Simulation summary

compound & symmetry & system & measured & theory & result \\
\hline
calcium aluminum gallium oxide (Ca$_4$AlGa$_3$O$_{10}$) & Fmm2 & - & - & GGA-PBEsol & average volume per atom 12.0 Å3/atom \\
Cd5ZnSSe5 & R3 & - & - & r2SCAN+SOC & computed minimum direct band gap 1.181 eV \\
intermetallic ScCo$_2$Sn & Fm$\bar{3}$m & under biaxial strain of -1.5% in the (001) plane & unstrained ScCo2Sn (Fm-3m): volume = 14.81 Å³/atom (diffraction) & GGA-PBEsol & average volume per atom 14.1 Å3/atom \\
copper(I) tetracyanoborate (CuBC$_4$N$_4$) & P$\bar{4}$3m & - & - & r2SCAN+D3(BJ) & lowest zone-centre optic mode frequency (negative when imaginary) 77.56 cm⁻¹; orientationally averaged electronic relative permittivity ε$_r$,∞ 3.141; directionally averaged long-wavelength refractive index 1.772; linear birefringence (e-ray index minus o-ray index) 0.000 \\
hafnium niobium aluminum carbide (HfNb$_2$AlC$_4$) & Pmmm & - & - & HSE & computed band gap 0.00 eV \\
intermetallic Hf$_2$MoPt & P4/mmm & - & - & rev-vdW-DF2 & average volume per atom 17.9 Å3/atom \\
intermetallic Pd$_2$AuAl & P4/mmm & - & - & r²SCAN & Debye temperature from elastic constants 274.1 K \\
Hf4Se4Te3S & P3m1 & - & - & rVV10 & average volume per atom 27.8 Å3/atom \\
intermetallic MgYPdRh & F$\bar{4}$3m & - & - & GGA-PBEsol & average volume per atom 17.7 Å3/atom \\
Mg$_2$STe & P3m1 & - & - & TASK & computed band gap 3.80 eV \\
magnesium niobium oxide (Mg$_2$Nb$_2$O$_7$) & C2/m & - & - & GGA-PBEsol & shear sound speed (polycrystalline) 2.921 km s⁻¹; Debye temperature from elastic constants 411.5 K \\
Pb$_2$Se$_3$S & Fmm2 & - & - & vdW-DF-C09 & average volume per atom 26.2 Å3/atom \\